Calculated properties

crystal & space group & case & functional & volume per atom [Å³/atom] & lab value \\
\hline
Ta$_{2}$MoO$_{8}$ & Cmm2 & at 10 GPa & GGA-PBEsol & 13.2 & - \\
Pt6Ag2Zn & Fmmm & +3.6% biaxial strain in the (001) plane & GGA-PBEsol & 15.4 & - \\
InGa$_{4}$Al$_{2}$N$_{7}$ & R3m & - & GGA-PBEsol & 11.7 & - \\
Y8P4TeSe3 & Imm2 & at 0.5 GPa & SG4 & 23.1 & - \\
W$_{2}$Ru$_{2}$Cu$_{3}$Ni & Cm & - & r²SCAN & 13.0 & - \\
InGa4PAs4 & R3m & - & GAM & 25.1 & - \\
Sr3Ga2As4 & C2/m & +1% uniaxial strain along [010] & r²SCAN & 27.7 & - \\
Rb$_{2}$NaSmCl$_{6}$ & Fm-3m & - & r²SCAN & 30.8 & - \\
Mg$_{14}$Si$_{5}$O$_{24}$ & Pbam & - & r²SCAN & 9.7 & volume 9.72 Å³/atom (diffraction) \\
Li2ZnGeS2Se2 & No. 42 & - & GGA-PBEsol & 21.0 & - \\
CsOsF6 & R-3m & +0.5% uniaxial strain along [1-100] & HSE & 19.6 & - \\
Pb$_{2}$STe & Fddd & atomic ordering with I-4m2 symmetry & r²SCAN & 31.0 & - \\